Formula	Space group	System	Functional	Bulk elastic modulus [GPa]	expt.
AlBNAs	R3m, rhombohedral	-	PBEsol	153	-
half-Heusler YPtSb	-	-	PBEsol	111	-
rock-salt AgBr	-	-	PBEsol	52	bulk modulus = 40.5 GPa (rock salt, single crystal, 300 K, adiabatic, from single-crystal elastic constants, ultrasonic pulse)
zinc-blende BeS	-	-	r2SCAN	96	bulk modulus = 105 GPa
ordered ZnS0.5Te0.5	P3m1, trigonal	-	PBEsol	61	-
NiCuSn	I4mm, tetragonal	-	PBEsol	138	-
zinc-blende ZnO	-	uniaxial [111] strain of -1.5%	PBEsol	150	unstrained ZnO (wurtzite, P63mc): bulk modulus = 143 GPa
niccolite (NiAs)	-	at a pressure of 2 GPa	PET-OMAD-S (machine-learned potential)	151	-